Calculated properties

Formula & Space group & Case & Theory & Remark & Result & experiment \\
\hline
Au$_6$GaBi & Pmm2 & - & AM05 & doubtful: it includes the strain energy of another functional's geometry & formation energy per atom -0.02 eV atom⁻¹ & - \\
AuTaF$_6$ & P4$_2$/mcm & on the lattice of AgTaF6 & SG4 & - & calculated electronic band gap 1.67 eV & - \\
Co3Ni5 & P4/mmm & - & PET-OMat-S (machine-learned potential) & - & bulk modulus 194 GPa & - \\
MgMn$_6$Se$_5$Te$_2$ & R3m & on the lattice of MgZn6Se5Te2 & PBEsol+DMFT & - & maximum dynamically screened moment of a d shell in the paramagnetic state 4.776 Bohr magnetons; maximum instantaneous local moment of a d shell 4.800 Bohr magnetons & - \\
Ga$_3$Al$_3$P$_4$As$_2$ & P3m1 & - & PBEsol+SOC & - & formation energy per atom -0.44 eV atom⁻¹ & - \\
Pt$_2$NiAgAl$_8$ & P2/m & - & EAM (force field) & - & V/N 15.3 Å³ per atom & - \\
LaNiAl & P-6m2 & - & r2SCAN & - & electronic density of states near the Fermi level (within about 0.2 eV) 0.852 states/eV per atom; avg. Fermi velocity v$_F$ 3.910 10⁵ m/s & - \\
Te$_2$Se & R3m & +2.4% biaxial strain in the (0001) plane, other dimensions held & PET-OMat-S+D3(BJ) (machine-learned potential) & - & strain energy E$_s$ 8.975 meV/atom; direction-averaged in-plane stress σ$_{ip}$ (positive for tension) 1.852 GPa & - \\
ordered Zr$_{0.5}$Ti$_{0.5}$N & P3m1 & - & WC & - & electronic density of states near the Fermi level (within about 0.4 eV) 0.374 states/eV per atom & - \\
Mo$_3$S$_2$Te$_4$ & P3m1 & at 3 GPa & r²SCAN+D3(BJ) & - & relative volume variation -5.986 % & - \\
tin ditelluride & R$\bar{3}$m & - & vdW-DF-cx & - & V/N 31.7 Å³ per atom & - \\
Nb4MnRu & Pmmn & - & PBEsol & - & electronic density of states near the Fermi level (within about 0.4 eV) 0.741 states/eV per atom & - \\
MgNi$_2$Ga & P4/mmm & - & HSE06 & - & electronic density of states near the Fermi level (within about 0.4 eV) 0.378 states/eV per atom & - \\
C$_3$H$_5$NO$_2$ & P$\bar{1}$ & - & OFR2 & - & calculated minimum vertical band gap 5.611 eV & - \\
Ru$_2$CoNiAl$_4$ & P4mm & - & PBEsol & - & electronic density of states near the Fermi level (within about 0.2 eV) 0.593 states/eV per atom; Hill shear modulus 108.8 GPa; VRH Young's modulus 275.8 GPa; elastic stiffness constant C$_{11}$ 296.9 GPa; elastic stiffness constant C$_{12}$ 153.8 GPa; elastic stiffness constant C$_{13}$ 135.0 GPa & - \\
CuMnO$_2$ & P$\bar{1}$ & +2% uniaxial strain along [100] & HSE06 & - & a 2.937 Å; b lattice parameter 3.171 Å; lattice constant c 5.866 Å; ρ 5.308 g/cm3; average distance from each atom to its closest neighbor 1.864 Å; shortest Mn–neighbor distance in the first coordination shell 1.929 Å & CuMnO2 (triclinic distorted delafossite, C-1 setting, P-1): a = 5.575, b = 2.88, c = 5.893 Å (2 K, neutron powder diffraction, on the paper's own axes); unstrained CuMnO2 (crednerite, C2/m): density = 5.34 g/cm³ \\
FeMg$_6$Ge$_2$ & P$\bar{6}$2m & -3% biaxial strain in the (11-20) plane & HSE03 & - & net spin moment 0.30 μB per atom & - \\
Mo$_2$Co$_5$Rh & Amm2 & +2% biaxial strain in the (010) plane & PBEsol+DMFT & - & maximum dynamically screened moment of a d shell in the paramagnetic state 0.317 Bohr magnetons; maximum instantaneous local moment of a d shell 1.782 Bohr magnetons; effective mass enhancement 1.571 & - \\
manganese tetraboride & Immm & - & PBEsol & - & net spin moment 0.11 μB per atom & - \\
Mg$_4$Au$_3$In & R$\bar{3}$m & - & PBEsol & - & formation energy per atom -0.47 eV atom⁻¹ & - \\
C12H9NOS2 & P21/c & at 1 GPa & LDA & doubtful: the result may have an error that comes from the set-up or the analysis & electron band mass 4.31 m0 & - \\
In7GaTe3Se5 & P3m1 & at 3 GPa & HSE06+D3 & - & a 4.011 Å; lattice constant c 32.97 Å; ρ 5.970 g/cm3; average distance from each atom to its closest neighbor 2.655 Å; shortest Ga–neighbor distance in the first coordination shell 2.530 Å; longest Ga–neighbour distance in the first coordination sphere 2.592 Å & - \\
double perovskite MoFePb2O6 & - & - & HSE06 & doubtful & calculated electronic band gap 0.00 eV & - \\
In$_3$Ga$_2$N$_4$As & I$\bar{4}$m2 & - & PBEsol & - & V/N 15.7 Å³ per atom & - \\